Within PBEsol, Pb2ZrTiO6 [P4mm] is found to have a V/N of 13.5 A^3/atom. cubic perovskite barium zirconate was studied in r²SCAN, where its V/N equals 14.9 A^3/atom. When it is measured, the volume is 14.73 Å³/atom (diffraction). Within SevenNet-0 (machine-learned potential), tetragonal Ge2 Hf1 O6 Zr1 [P4/mmm, no. 123] is found to have a V/N of 14.0 A^3/atom. zinc-blende ZnSe (-1% biaxial strain in the (001) plane) was studied in PET-OMat-S (machine-learned potential), where its V/N equals 23.4 A^3/atom. Measurements on unstrained ZnSe (F-43m) find a volume of 22.55 Å³/atom (diffraction). cubic iron monoaluminide [Pm-3m, no. 221] (+2% biaxial strain in the (110) plane) was studied in MACE-MPA-0 (machine-learned potential), where its V/N equals 12.0 A^3/atom. As measured, unstrained FeAl (Pm-3m) has a volume of 12.32 Å³/atom (diffraction). Within PET-OMat-S (machine-learned potential), orthorhombic Hf1 Pb2 S6 Ti1 [Pmm2, no. 25] is found to have a V/N of 25.6 A^3/atom. Within MACE-MPA-0 (machine-learned potential), KTlCr2F6 [Fm-3m] (+3% biaxial strain in the (001) plane) (remark: doubtful: this method may have relaxed the cell to another structure than the given one) is found to have a V/N of 15.9 A^3/atom. trigonal Ga1 In2 N2 Sb1 [P3m1, no. 156] was studied in LDA, where its V/N equals 18.2 A^3/atom. pyrochlore cadmium pyroantimonate was studied in PET-OMAD-S (machine-learned potential), where its V/N equals 12.5 A^3/atom. NiAs-type MoN [P63/mmc] (+1% uniaxial strain along [1-100]) was studied in MACE-MPA-0 (machine-learned potential), where its V/N equals 10.0 A^3/atom. When unstrained MoN (P63mc) is measured, the volume is 10.01 Å³/atom (diffraction). Tb4MnSb2 [I4/m] was studied in PBE, where its V/N equals 28.2 A^3/atom. orthorhombic Si7 Sn1 [Amm2, no. 38] (+2% biaxial strain in the (001) plane) was studied in LAK, where its V/N equals 22.8 A^3/atom. MgZnSn2O6 [Cm] was studied in PBEsol, where its V/N equals 12.1 A^3/atom. Within PBE, NbW3C4 [Imm2] (-1.5% biaxial strain in the (100) plane) is found to have a V/N of 10.6 A^3/atom. Within PBE, ZnSc2PbO6 [P-6m2] is found to have a V/N of 13.0 A^3/atom. trigonal S1 Se1 Si1 [P3m1, no. 156] was studied in optB88-vdW, where its V/N equals 20.4 A^3/atom. hexagonal Pt1 S4 W1 [P-6m2, no. 187] was studied in rev-vdW-DF2, where its V/N equals 18.7 A^3/atom. ZrAl2 [Fd-3m] was studied in r²SCAN, where its V/N equals 17.6 A^3/atom. cubic nickel oxide [Fm-3m, no. 225] (-1.5% biaxial strain in the (001) plane) was studied in LDA (remark: not the ground state; doubtful), where its V/N equals 8.2 A^3/atom. Measurements on unstrained NiO (Fm-3m) find a volume of 9.08 Å³/atom (diffraction). tetragonal Cd1 Ge2 O4 Zn1 [P4mm, no. 99] (at 3 GPa) was studied in optB88-vdW, where its V/N equals 13.6 A^3/atom. trigonal Ge4 Si1 Sn3 [P3m1, no. 156] (-3.6% biaxial strain in the (11-20) plane) was studied in optB88-vdW, where its V/N equals 26.9 A^3/atom. AuCuSn2 [P-3m1] (-0.8% biaxial strain in the (10-10) plane) was studied in PBEsol, where its V/N equals 20.5 A^3/atom. Within PET-OMAD-S (machine-learned potential), trigonal Ag2 H1 [P-3m1, no. 164] is found to have a V/N of 12.0 A^3/atom. Within MACE-MPA-0 (machine-learned potential), Ge7Si [P3m1] is found to have a V/N of 23.0 A^3/atom. Within r²SCAN, Ga5PAs3Sb [Cm] is found to have a V/N of 23.3 A^3/atom. Within SevenNet-0 (machine-learned potential), rhombohedral Ga1 N2 Sc1 [R-3m, no. 166] is found to have a V/N of 10.5 A^3/atom. monoclinic Cr2 N5 Ti3 [C2/m, no. 12] (+1.6% biaxial strain in the (010) plane) was studied in MACE-MPA-0 (machine-learned potential), where its V/N equals 9.2 A^3/atom. tetragonal Cu1 Na1 O1 [I4/mmm, no. 139] (-4.5% biaxial strain in the (100) plane) was studied in PBE, where its V/N equals 14.8 A^3/atom. Experimentally, unstrained Cu1 Na1 O1 (I4/mmm) has a volume of 15.27 Å³/atom (diffraction). orthorhombic Ba2 Se6 Ti1 Zr1 [Pmm2, no. 25] (at 1.5 GPa) was studied in LDA, where its V/N equals 25.5 A^3/atom. CuPt-ordered In2AsSb [R3m] was studied in PBE, where its V/N equals 33.3 A^3/atom. TaTi2N3 [Cm] was studied in MACE-MPA-0 (machine-learned potential), where its V/N equals 10.2 A^3/atom. Within PET-MAD-S 1.6 (machine-learned potential), rhombohedral Mo1 N2 Zr1 [R-3m, no. 166] is found to have a V/N of 11.1 A^3/atom.